First-principles data

DFT-HSE06 gives Cs$_{4}$Na$_{4}$Tl$_{4}$Bi$_{3}$Sb (space group R3m) a volume of 41.6 Å³/atom.
r2SCAN+D4 predicts that In2SeS (space group Pmn21) (remark: doubtful: it relaxed to a cell whose proportions differ from the given one's by over 8%) has a volume of 25.5 Å³/atom.
Stillinger-Weber (force field) gives Cd4STe3 (space group P-43m) a volume of 31.5 Å³/atom.
DFT-r2SCAN predicts that Ba2PtPd (space group P21/m) has a volume of 30.0 Å³/atom.
DFT-PBEsol gives Cd$_{2}$OTe (space group I$\bar{4}$2d) a volume of 23.5 Å³/atom.
PET-OMat-S (machine-learned potential) gives SiGeO4 (space group C2221) a volume of 15.3 Å³/atom.
DFT-r2SCAN gives BaIrGa2 (space group P63/mmc) a volume of 23.7 Å³/atom.
r2SCAN+D3(BJ)-ATM gives Ca$_{2}$Al$_{3}$Se$_{6}$ (space group C2/m) a volume of 22.8 Å³/atom.
PBEsol+D3(BJ) predicts that SrBiO$_{3}$ (space group R3) has a volume of 16.3 Å³/atom. In experiments on SrBiO3 (P21/c), the volume is 15.38 Å³/atom (diffraction).
DFT-PBEsol gives Sr$_{2}$Sc$_{4}$S$_{5}$O$_{3}$ (space group Amm2) a volume of 17.7 Å³/atom.
DFT-PBEsol gives Zr$_{6}$RuSi$_{2}$ (space group P$\bar{6}$2m) a volume of 19.1 Å³/atom.
r2SCAN+D3(BJ) predicts that NbPt$_{3}$S$_{8}$ (space group P$\bar{3}$m1) has a volume of 19.5 Å³/atom.